Compound	Symmetry	Case	Method	Remark	Result	experiment
non-crystalline Zr$_{2}$Al$_{2}$O$_{7}$	-	reaction Al-O + H2O → Al-OH + H-O of one molecule with one Al-O bond, one reaction site chosen for a low transition state: 1.81 Å bond, attacked Al 5-fold coordinated by O, leaving O linked to 1 Al and 2 Zr, making angles of 101° and 125° with the bond	rev-vdW-DF2 on r2SCAN+rVV10 geometries	barely checked against measurements; a learned potential made the glass; other bonds change too; probably about 0.2 eV too low, to judge by coupled cluster on molecules; the search is unsure in glasses with a metal; the attacked bond doesn't fully break	transition-state energy relative to the gas-phase molecule and pristine glass 0.39 eV; E$_{TS}$ − E(lowest state of the molecule beside the bond) 0.17 eV	-
B1 yttrium monosulfide	-	-	DFT (PBEsol)	-	length of lattice vector a 5.460 Å	a = 5.489 Å (powder X-ray diffraction)
(33-61) twin interface in TaN (WC type)	-	-	DFT (PBEsol)	not checked against measurements	GB energy 2.935 J m-2	-
S substituting for Ru at the coincidence interface of RuAl(110) with Ti-terminated TiN(111)	-	one solute atom per 1.64 nm², matched at 13:21 surface cells, rotated by 11.3°, TiN strained by 1.7% and -1.2%	DFT (r2SCAN)	this method missed its lab check; an idealized interface, with no sites tried inside the TiN; the conductor would break within itself first	Rice-Wang change in work of separation per solute atom, solute on the RuAl fracture surface (negative if embrittling) -1.48 eV; solute effect on work of separation, ΔW$_{sep}$ per unit area, solute on the RuAl cleavage surface -0.14 J m-2	-
unsupported (111) nanosheet comprising 3 cationic layers of orthorhombic Pca21-HfO$_{2}$	-	spontaneous polarization along c, (1×2) supercell, 1 O²⁻/90 Å² shifted from the − face to the + face	r2SCAN on r2SCAN+rVV10 geometries	not checked against measurements	surface energy γ (mean of both faces) 1.44 J m-2; ΔE$_{tot}$ w.r.t. the bulk P21/c phase 732.2 meV per cation; ΔE$_{bulk}$ of the parent phase relative to the m-phase (P21/c) 61.7 meV per cation; energy of the modified slab minus that of the bare slab, per pair of charges added to the faces 0.085 eV; difference in vacuum energy level, positively poled face minus negatively poled face 0.21 eV	-
m-Hf$_{0.5}$Zr$_{0.5}$O$_{2}$ (110) slab in vacuum (P21/c, 8 cation layers)	-	alternating Hf and Zr planes, 5 H$_{2}$O adsorbed per 38 Å² cell on each surface	r2SCAN on r2SCAN+rVV10 geometries	not checked against measurements	ΔE vs. bulk m-phase (P21/c) and free H$_{2}$O at 0 K -254.6 meV per cation; ΔE$_{bulk}$ of the parent phase relative to the m-phase (P21/c) 0.3 meV per cation	-
gas-phase dissociative electron attachment e⁻ + GaF3(SMe2) → GaF2(SMe2) + F⁻	-	-	r2SCAN-D4//ωB97X-D3(BJ)	not checked against measurements	0 K thermochemical limit for the reaction 2.14 eV	-
GeSi$_{3}$	P-4m2, #115	aluminum interstitial defect, ordered compound, μ$_{i}$ set to the pure elements	hybrid DFT (HSE06)	a lower state may be missing; not checked against measurements	formation energy ΔE$_{f}$ with the Fermi level at the center of the bandgap 2.73 eV; preferred defect charge q with the electron chemical potential at mid-gap 1 e; E$_{f}$(q = +1, E$_{F}$ = E$_{VBM}$) 2.27 eV	-
pyrrole adsorbed on bare Mo(110)	-	adsorbed as the whole molecule, 0.89 per square nanometre	rev-vdW-DF2	-	shortest C_ads–Mo_surf bond distance 2.20 Å	-
Bi(OtBu)3 adsorbed on α-cristobalite SiO2(101) with 4.9 single silanols per nm²	-	adsorbed as the whole molecule, 0.61 per square nanometre	r2SCAN+rVV10	-	surface preparation energy (distortion to the adsorption geometry) 0.42 eV; adsorbate deformation energy 0.13 eV; interaction energy of adsorbate and substrate frozen in their adsorbed geometries -2.20 eV; dispersion component of the adsorption energy from the nonlocal correlation functional -0.70 eV	-
gaseous Zr(NMe2)	-	-	PBE0-D3(BJ)	a ground state's spin is unsure	Zr-N bond distance, center to ligand 1.971 Å; central Zr atomic charge from intrinsic atomic orbitals 0.18 e; atoms-in-molecules (AIM) charge of the central Zr atom 0.53 e	-
one Pb atom on free-standing graphene with a Stone-Wales defect	-	at the transition state for passing through	r2SCAN+rVV10	-	absolute out-of-plane displacement from the sheet mid-plane 0.18 Å; q$_{Bader}$(Pb) 1.21 e; Hirshfeld spin population of Pb, N↑ − N↓ 0.00 μB; total spin moment of the cell 0 μB; shortest lead–carbon distance 1.98 Å; deformation energy, E$_{def}$, of the 2D sheet 9.41 eV	-